Computed values

Compound & Space group & Case & Method & Remark & Magnetic moment per atom [μ_B/atom] & observed \\
\hline
XA-type Fe$_{2}$CoSi & - & - & LDA & - & 1.18 & saturation moment per atom 1.3 μB (polycrystal, 1.8 K, SQUID magnetometry) \\
MgCoNiIn & F-43m & - & WC & - & 0.02 & - \\
CoNi & P4/nmm & - & PBEsol & - & 1.11 & Co0.5Ni0.5 (alloy, Fm-3m): saturation moment per atom 1.14 μB \\
Pd2Pt2CoNi & P4mm & 1 + 1 superlattice & LDA (VWN) & - & 0.66 & - \\
Ti4CrWAl2Ga2 & Pm & 4 + 4 superlattice & PBEsol & doubtful: differences from other cells or methods may come from unequal k-meshes, smearings or other settings & 0.24 & - \\
Fe$_{4}$InGa & P-3m1 & (1,1) superlattice & PBEsol+SOC & - & 1.49 & - \\
Fe$_{6}$SiGe & Pm-3 & (1,1) superlattice & r2SCAN & - & 1.96 & - \\
Zr$_{2}$Sc$_{2}$Co$_{3}$Ga & P4mm & (2,2) superlattice & SOGGA11 & - & 0.23 & - \\
Heusler TiCo$_{2}$Sn & - & - & WC & - & 0.47 & saturation moment per atom 0.5 μB (L2_1 Heusler) \\
CeAuGe & P6$_{3}$mc & - & r2SCAN & - & 0.33 & - \\
MoCo$_{4}$Pt & F-43m & - & r2SCAN & doubtful & 1.05 & - \\
Cd$_{4}$CoCu$_{3}$ & P4/mmm & - & PBEsol & - & 0.13 & - \\